Q: What does HSE06 give for Cs2AgAuS2 in Pmma?
A: The computed band gap is 2.82 eV.

Q: What does HSE06 give for anti-PbO-type CoSe?
A: The computed band gap is 1.01 eV.

Q: What does HSE06 give for Ba3Lu4O9 in R3, No. 146?
A: The computed band gap is 5.07 eV.
Experimentally, it has a band gap of 5.64 eV (powder, diffuse reflectance).

Q: What does DD-r²SCANH give for Ca2Cl3 in P63mc, No. 186?
A: The computed band gap is 2.42 eV.

Task: estimate the r²SCAN+rVV10 result for BaNiC2 in I-4m2.
Answer: computed band gap 0.40 eV

Task: estimate the HSE06 result for CsCuZrS3 in Cmcm, No. 63.
Answer: computed band gap 1.50 eV
Experiment gives CsCuZrS3 (Cmcm) a band gap of 1.42 eV (diffuse reflectance).

Task: estimate the r²SCANh result for perovskite HgTiO3 in R-3c, No. 167.
Answer: computed band gap 2.64 eV

Task: estimate the r²SCAN result for Ca5(BO3)3F in Cm, No. 8.
Answer: computed band gap 4.91 eV